First-principles data

At the rVV10 level, Ruddlesden-Popper Ba2ZrS4 shows an atomic volume of 28 Å³ per atom.

According to DFT-LDA, CrF2 [P21/c] has an atomic volume of 12 Å³ per atom. In the lab, it shows a volume of 12.96 Å³/atom (diffraction).

According to r2SCAN meta-GGA, NbFeSb [F-43m, No. 216] has an atomic volume of 17 Å³ per atom.

According to vdW-DF2, T1-Mo5Si3 has an atomic volume of 15 Å³ per atom. In the lab, it shows a volume of 14.17 Å³/atom (diffraction).

At the HSE06+D3 level, CsCeCdSe3 [Cmcm, No. 63] shows an atomic volume of 31 Å³ per atom. When it is measured, the volume is 32.91 Å³/atom (153 K, diffraction).

According to optB86b-vdW, LuAu2 [I4/mmm, No. 139] has an atomic volume of 20 Å³ per atom.

According to r2SCAN meta-GGA, cubic SiB6 has an atomic volume of 10 Å³ per atom. Measurements on it find a volume of 10.06 Å³/atom (diffraction).

According to DFT (PBEsol), chiolite (Na5Al3F14) has an atomic volume of 12 Å³ per atom. When Na5Al3F14 (P4/mnc) is measured, the volume is 11.63 Å³/atom (diffraction).

According to MS2, Hg3AsS4Br [P6_3mc, No. 186] has an atomic volume of 26 Å³ per atom.

At the vdW-DF3-opt2 level, LaIn3 [Pm-3m] shows an atomic volume of 27 Å³ per atom.

At the rVV10 level, hauerite (MnS2) [Pa-3, No. 205] shows an atomic volume of 15 Å³ per atom. In the lab, MnS2 (Pa-3) shows a volume of 18.76 Å³/atom (diffraction).

At the RPBE level, Hg7InS6Cl5 [P-1, No. 2] (remark: it relaxed far from the starting structure) shows an atomic volume of 43 Å³ per atom. In the lab, it shows a volume of 25.02 Å³/atom (293 K, diffraction).

At the B3LYP level, NaMnF3 [Pnma] shows an atomic volume of 13 Å³ per atom. When it is measured, the volume is 12.76 Å³/atom (diffraction).

According to r2SCAN meta-GGA, antifluorite Na2S [Fm-3m, No. 225] has an atomic volume of 23 Å³ per atom. Experiment gives it a volume of 23.39 Å³/atom (diffraction).

At the AM05 level, α-alane (AlH3) shows an atomic volume of 8 Å³ per atom. In the lab, AlH3 (Pnnm) shows a volume of 9.52 Å³/atom (293 K, diffraction).

According to PET-MAD (a learned potential that was trained on r2SCAN), at its own relaxed structure and not DFT's, ThRh3 [Pm-3m] has an atomic volume of 17 Å³ per atom. Experiment gives it a volume of 17.82 Å³/atom (diffraction).